Calculated properties

LaAgTiO4 (lanthanum silver titanium oxide) [P4/nmm, No. 129], at 12 gigapascals by PBEsol => atomic volume 12.0 Å³/atom; vs experiment: LaAgTiO4 (P4/nmm) at ambient pressure: volume = 13.31 Å³/atom (diffraction)
HgZn3S3Se [P3m1, No. 156] by Stillinger-Weber (force field) => atomic volume 21.7 Å³/atom
Mo-W-Pd-Pt compound Mo2W2PdPt7 [Pmm2, No. 25], biaxially strained by -1.5% in the (001) plane by r2SCAN => cell length a 2.724 Å, b lattice parameter 3.903 Å, c lattice constant 16.78 Å, density 18.91 g/cm^3, average nearest-neighbor distance 2.723 Å, minimum first-shell distance around Pt 2.722 Å
Sc4ZnAuAg6 [I4mm] by HSE06 => calculated electronic band gap 0.00 eV
La2FeHgO6 [R-3] by PET-OMat-S (machine-learned potential) => C44 8.30 GPa, ν_VRH 0.429, isotropic aggregate V_P 4.013 km s⁻¹, transverse sound velocity v_t of the polycrystalline aggregate 1.410 km s⁻¹, Debye temperature from elastic wave velocities 197.7 K
Co-Ag-Cu compound Co3Ag4Cu5 [P3m1, No. 156] by PBEsol => net spin moment 0.42 μB per atom
TeBr [C2/m, No. 12], +2.25% shear, axes [010] and [100] by HSE06@PBE => calculated min. direct gap 1.544 eV
ordered HgSe0.5Te0.5 [I212121, No. 24] by M06-SX (remark: doubtful: it includes the strain energy of another functional's geometry) => energy difference ΔE with respect to the I-42m ordered configuration -1.898 meV atom⁻¹